With PET-OMat-S (machine-learned potential), we obtain for Ru<sub>2</sub>Co<sub>3</sub>PtAl<sub>6</sub> [P4/mmm, tetragonal] a lowest zone-center optical phonon frequency (negative if imaginary) of 62.15 cm-1.
Calculations on InAl<sub>2</sub> [P-3m1, trigonal] (biaxial ε<sub>∥</sub> = -1%, (0001) plane) with r2SCAN yield a cell length a of 2.979 Å, a unit-cell parameter c of 7.497 Å, a crystallographic density D<sub>x</sub> of 4.864 g/cc, a ⟨d<sub>NN</sub>⟩ of 2.875 Å, a shortest In–neighbor distance in the first coordination shell of 2.979 Å and a largest In–ligand distance in the first coordination shell of 3.142 Å.
With MN15, we obtain for B4 MgSe (-0.75% [11-20] uniaxial strain) a cell volume per atom of 26.4 Å3/atom.
Calculations on Rb<sub>2</sub>ReF<sub>6</sub> [P-3m1, trigonal] with PBEsol yield a crystallographic density D<sub>x</sub> of 5.281 g/cc, a ⟨d<sub>NN</sub>⟩ of 2.177 Å, a cell length a of 6.002 Å, a unit-cell parameter c of 4.749 Å and an average nearest-neighbor distance at the 12-coordinate Rb site of 3.004 Å. Experimentally, it has a = 5.993 Å (single crystal, 100 K, single-crystal X-ray diffraction).